{"compound": "Ni4Cu5Sn3", "space_group": "P3m1", "method": "SevenNet-0 (machine-learned potential)", "remark": "without LO-TO splitting", "highest-frequency Γ mode without LO–TO splitting [cm⁻¹]": 195}
{"compound": "ZrSnS4", "space_group": "P2/m", "method": "vdW-DF", "remark": "without LO-TO splitting", "highest-frequency Γ mode without LO–TO splitting [cm⁻¹]": 310}
{"compound": "indium monosulfide (InS)", "system": "atomically thin sheet, fixed InSe cell", "method": "DFT-LDA", "remark": "without LO-TO splitting", "highest-frequency Γ mode without LO–TO splitting [cm⁻¹]": 271}
{"compound": "Li2Mn3VO8", "space_group": "C2/m", "method": "PET-OMat-S (machine-learned potential)", "remark": "without LO-TO splitting", "highest-frequency Γ mode without LO–TO splitting [cm⁻¹]": 648}
{"compound": "sodium titanium disulfide (NaTiS2)", "space_group": "R-3m", "method": "GGA-PBEsol", "remark": "without LO-TO splitting", "highest-frequency Γ mode without LO–TO splitting [cm⁻¹]": 397}
{"compound": "ordered In0.75Ga0.25Se", "space_group": "I-42m", "system": "fixed In3GaTe4 cell", "method": "GGA-PBEsol", "remark": "without LO-TO splitting", "highest-frequency Γ mode without LO–TO splitting [cm⁻¹]": 232}
{"compound": "PtCuAl", "space_group": "F-43m", "method": "PET-OMat-S (machine-learned potential)", "remark": "without LO-TO splitting", "highest-frequency Γ mode without LO–TO splitting [cm⁻¹]": 254}
{"compound": "Ga4Al2P3As3", "space_group": "Pm", "method": "GGA-PBEsol", "remark": "without LO-TO splitting", "highest-frequency Γ mode without LO–TO splitting [cm⁻¹]": 419}
{"compound": "trigonal tellurium", "space_group": "P3121", "method": "GGA-PBEsol", "remark": "without LO-TO splitting", "highest-frequency Γ mode without LO–TO splitting [cm⁻¹]": 126, "measured": "highest zone-centre phonon 142 cm⁻¹ (crystalline tellurium, Raman scattering)"}
{"compound": "TaRh2CuAl8", "space_group": "Cmmm", "method": "MACE-MPA-0 (machine-learned potential)", "remark": "without LO-TO splitting", "highest-frequency Γ mode without LO–TO splitting [cm⁻¹]": 368}
{"compound": "Na6PBi", "space_group": "P-6m2", "system": "+2.25% biaxial (0001) strain at constant perpendicular cell length", "method": "GGA-PBEsol", "remark": "without LO-TO splitting", "highest-frequency Γ mode without LO–TO splitting [cm⁻¹]": 214}
{"compound": "BiSbSe3", "system": "atomically thin sheet", "method": "PET-MAD-S 1.6+D3(BJ) (machine-learned potential)", "remark": "without LO-TO splitting", "highest-frequency Γ mode without LO–TO splitting [cm⁻¹]": 205}
{"compound": "ordered AlP0.6As0.4", "space_group": "R3m", "method": "GFN1-xTB (tight binding)", "remark": "without LO-TO splitting", "highest-frequency Γ mode without LO–TO splitting [cm⁻¹]": 426}
{"compound": "Al3NPAs", "space_group": "P3m1", "system": "+2% biaxial strain in the (0001) plane, other dimensions held", "method": "r²SCAN", "remark": "without LO-TO splitting", "highest-frequency Γ mode without LO–TO splitting [cm⁻¹]": 682}
{"compound": "MgZnSe2", "space_group": "R-3m", "method": "PET-OMat-S+D3(BJ) (machine-learned potential)", "remark": "without LO-TO splitting", "highest-frequency Γ mode without LO–TO splitting [cm⁻¹]": 269}
{"compound": "NiAg", "space_group": "R-3m", "method": "vdW-DF2", "remark": "without LO-TO splitting", "highest-frequency Γ mode without LO–TO splitting [cm⁻¹]": 217}
{"compound": "ordered K0.5Na0.5ZnF3", "space_group": "Fm-3m", "system": "12 GPa", "method": "PET-OMAD-S (machine-learned potential)", "remark": "without LO-TO splitting", "highest-frequency Γ mode without LO–TO splitting [cm⁻¹]": 652}
{"compound": "defect chalcopyrite mercury indium selenide", "system": "under biaxial strain of +1.5% in the (001) plane", "method": "r²SCAN", "remark": "without LO-TO splitting", "highest-frequency Γ mode without LO–TO splitting [cm⁻¹]": 210}
{"compound": "Sc8InGaAl2N12", "space_group": "P-1", "system": "under biaxial strain of -1.5% in the (001) plane", "method": "r²SCAN", "remark": "without LO-TO splitting", "highest-frequency Γ mode without LO–TO splitting [cm⁻¹]": 741}
{"compound": "Au3Pd4Sn2", "space_group": "P-3m1", "method": "PET-OMat-S (machine-learned potential)", "remark": "without LO-TO splitting", "highest-frequency Γ mode without LO–TO splitting [cm⁻¹]": 171}
{"compound": "ordered AlP0.5As0.5", "space_group": "Pmn21", "method": "PET-OMat-S (machine-learned potential)", "remark": "without LO-TO splitting", "highest-frequency Γ mode without LO–TO splitting [cm⁻¹]": 419}
{"compound": "Li2ClF", "space_group": "P4/mmm", "system": "+1.5% uniaxial deformation along [100]", "method": "GGA-PBE", "remark": "without LO-TO splitting", "highest-frequency Γ mode without LO–TO splitting [cm⁻¹]": 487}
{"compound": "CsCl-type RbI", "space_group": "Pm-3m", "system": "-1% biaxial strain in the (001) plane", "method": "GGA-PBEsol", "remark": "without LO-TO splitting", "highest-frequency Γ mode without LO–TO splitting [cm⁻¹]": 66, "measured": "RbI (Fm-3m): highest zone-centre phonon 76 cm⁻¹ (film, far-infrared transmission)"}
{"compound": "Zr3GeO8", "space_group": "P-4m2", "method": "rigid-ion Morse (force field)", "remark": "doubtful; without LO-TO splitting", "highest-frequency Γ mode without LO–TO splitting [cm⁻¹]": 935}